r2SCAN0 predicts that Y3Ga5O12 in Ia-3d has an ε_∞ of 3.50. In the lab, it shows an electronic permittivity of 3.72 (garnet). vdW-DF-cx predicts that L12 NbRh3 has a bulk modulus of 279 GPa. DFT-HSE06 gives LuAu2 in I4/mmm a unit cell dimension a of 3.660 angstrom and a unit-cell parameter c of 8.979 angstrom. In the lab, it shows a = 3.623, c = 8.875 Å (MoSi2 type). r2SCAN0 predicts that cubic Sc2O3 in Ia-3 has a calculated band gap E_g of 6.88 eV. In experiments on it, the band gap is 6.0 eV (approximate). MS2 gives TiRh in P4/mmm an E_form of -0.76 eV atom⁻¹. When TiRh (phase not stated) is measured, the formation enthalpy is -143 kJ/mol (calorimetry at 1400 K, high-temperature mixing calorimetry). DFT-HSE06 predicts that YPtSb in F-43m has a V/N of 23.6 Å3/atom. Experiment gives YPtSb (F-43m) a volume of 23.05 Å³/atom (diffraction). r2SCAN0 predicts that Co2MnSn in Fm-3m (remark: in its own antiferromagnetic order) has a magnetization M of 0.00 μB/atom. Measurements on Co2MnSn (Fm-3m) find a saturation moment per atom of 1.27 μB (saturation magnetisation). DFT-r2SCAN gives hübnerite (MnWO4) a C33 of 278 GPa, a C44 of 67.6 GPa and a C66 of 38.8 GPa.